compound	space group	case	experiment	theory	remark	result
monoclinic lead selenite (PbSeO₃)	P2₁/m, #11	(001) slab, 12.8 Å thick film	-	GGA-PBEsol	-	electron affinity 2.7 eV
β-gallium(II) sulfide	P6₃/mmc, #194	isolated sheet, thickness of 2 layers	GaS (P63/mmc): ionisation energy = 6.5 eV (ultraviolet photoemission in ultrahigh vacuum)	GGA-PBE	-	ionization energy 6.0 eV
HgSbSe₃	-	isolated sheet	-	PBEsol+D3	-	electron effective mass 0.14 electron masses
orthorhombic Hg₂AgAu	Pmm2, #25	palladium atom occupying a gold lattice site (Pd_Au), 12.5% Pd-doped, at a (001) biaxial strain of -1.5% (ordered structure's axes)	-	GGA-PBEsol	-	lattice constant a 3.012 Å; lattice constant b 4.671 Å; lattice constant c 5.272 Å; mean distance from the doped site to its 12 nearest neighbours 2.939 Å; change in volume per atom -0.799 %
rocksalt zirconium nitride	-	(001) slab, 6.8 Å thick film	-	optB88-vdW	-	density of states within about 0.2 eV of the Fermi level 0.324 states/eV per atom
trigonal GeBi₂Sb₂Te₇	P3m1, #156	tin atom occupying an antimony lattice site (Sn_Sb) (site 2 of 2), site fraction 1/6	-	PET-OMat-S (machine-learned potential)	doubtful: it includes the strain energy of another functional's geometry	substitution energy -0.4 eV
rhombohedral alumina (Al₂O₃)	R3m, #160	(112̄0) slab, 10.6 Å thick film	bulk Al2O3 (sapphire, R-3c): band gap = 9.0 eV	GGA-PBEsol	-	calculated band gap 3.4 eV
C40 tantalum disilicide	P6₄22, #181	-	-	rSCAN	-	density of states within about 0.4 eV of the Fermi level 0.282 states/eV per atom
monoclinic In₂Ni₃Sb₂	Cm, #8	(010) slab, 4.1 Å thick film	-	DFT-LDA	-	density of states within about 0.2 eV of the Fermi level 0.670 states/eV per atom
tetragonal ZnPbO₂	P4mm, #99	isolated sheet, thickness of 3 layers	-	DFT-LDA	doubtful: the gap is so narrow that the bands may be inverted	electron effective mass 0.33 electron masses
rhombohedral ordered CdSe₀.₅Te₀.₅	R3m, #160	neutral tellurium on the cadmium site (Te_Cd) (next to 3 Se and 1 Te), 28-atom supercell, referenced to the pure elements	-	GGA-PBEsol	-	formation energy 2.4 eV
monoclinic CdNiPt₂	C2/m, #12	(010) slab, 8.3 Å thick film	-	r²SCAN	doubtful: it includes the strain energy of another functional's geometry	surface energy 1.8 J/m²
orthorhombic Cd₂BeTe₃	Imm2, #44	-	-	r²SCAN	-	mean electronic relative permittivity 7.406; long-wavelength refractive index (mean over directions) 2.721
cubic sodium sulfide (Na₂S)	Fm3̄m, #225	(110) slab, 15.8 Å thick film	-	MACE-MPA-0+D3(BJ) (machine-learned potential)	-	surface energy 0.6 J/m²
tetragonal SnGaTe₂	P4/mmm, #123	-	-	r²SCAN	-	lattice constant a 4.355 Å; lattice constant c 6.108 Å; density 6.358 g/cm³; mean distance to the nearest neighbour 3.054 Å; shortest distance between two atoms 3.054 Å
tetragonal Ga₂InAs₃	I4̄m2, #119	(100) slab, 8.3 Å thick film	-	RPBE	doubtful: it includes the strain energy of another functional's geometry	surface energy 0.4 J/m²
wurtzite CdS	P63mc	neutral S vacancy, 36-atom cell	undoped CdS (P63mc): band gap = 2.42 eV	HSE06@PBE	-	calculated widest gap near the Fermi level 2.715 eV; calculated gap between filled and empty levels 2.715 eV
monoclinic Ni₃PtGe₂Si₂	Pm, #6	neutral silicon on the nickel site (Si_Ni) (site 1 of 3), supercell of 32 atoms	-	GGA-PBE	-	density of states within about 0.4 eV of the Fermi level 0.359 states/eV per atom
BiTaTe4	Pmn21	(100) surface, 7.7 Å film	-	HSE	-	calculated smallest direct gap 1.062 eV
MoSeTe	P-6m2	-	-	rev-vdW-DF2	-	lattice constant a 3.415 Å; lattice constant c 13.54 Å
monoclinic Sc₃Y₂N₅	C2/m, #12	-	-	AM05	-	calculated band gap 0.0 eV
monoclinic ordered Mg₀.₅Zn₀.₅O	C2, #5	aluminum atom occupying a zinc lattice site (Al_Zn) (site 3 of 3), site fraction 1/9	Mg0.5Zn0.5O (alloy): band gap = 4.5 eV (film)	DFT-LDA	-	calculated widest gap near the Fermi level 1.897 eV; calculated gap between filled and empty levels 0.000 eV
2H-silicon	-	(112̄0) slab, H-capped slab of thickness 5.7 Å	bulk Si (4-layer polytype, P63/mmc): band gap = 1.2 eV (optical transmission)	HSE	-	calculated band gap 2.9 eV
NbWS4	P1	-	-	optB88-vdW	-	volume 19 Å³ per atom
orthorhombic disilicon dinitride oxide (Si₂N₂O)	Cmc2₁, #36	-	-	HSE06@PBE	-	calculated band gap 6.6 eV
BiSb3Te6	-	neutral Te vacancy (site 1 of 6) in a sheet, 20-atom cell, from the pure elements	-	GGA-PBE	doubtful: it includes the strain energy of another functional's geometry	formation energy 1.2 eV
orthorhombic VWC₂	Pmm2, #25	boron atom occupying a carbon lattice site (B_C) (next to 4 V and 2 W), 6.25% B doping	-	GGA-PBEsol	-	density of states within about 0.4 eV of the Fermi level 0.686 states/eV per atom
monoclinic HfNbSe₂Te₂	P2/m, #10	-	-	rev-vdW-DF2	-	density of states within about 0.2 eV of the Fermi level 0.558 states/eV per atom
MgCd3O4	Amm2	-	-	MACE-MPA-0 (machine-learned potential)	-	volume 16 Å³ per atom
trigonal ordered In₀.₅Ga₀.₅N	P3m1, #156	(112̄0) slab, 8.4 Å thick film	-	WC	-	electron affinity 4.5 eV
monoclinic Ge₄SSeTe₂	Pm, #6	neutral selenium interstitial (Seᵢ), -1.5% biaxial strain in the (010) plane of the ordered structure, 32-atom supercell	-	HSE06@PBE	doubtful	calculated widest gap near the Fermi level 0.272 eV; calculated gap between filled and empty levels 0.272 eV
trigonal NbZr₂N₃	P3̄m1, #164	oxygen atom occupying a nitrogen lattice site (O_N) (next to 6 Zr), site fraction 1/12	-	GGA-PBEsol	-	density of states within about 0.4 eV of the Fermi level 0.365 states/eV per atom